First-principles data

WC predicts that HfO2 (#137) (-1% biaxial strain in the (110) plane) has a volume per atom of 10.7 Å^3/atom. When unstrained HfO2 (P21/c) is measured, the volume is 11.53 Å³/atom (diffraction).
SevenNet-0+D3(BJ) (machine-learned potential) predicts that ZrSi2O6 (C222) has a volume per atom of 17.5 Å^3/atom.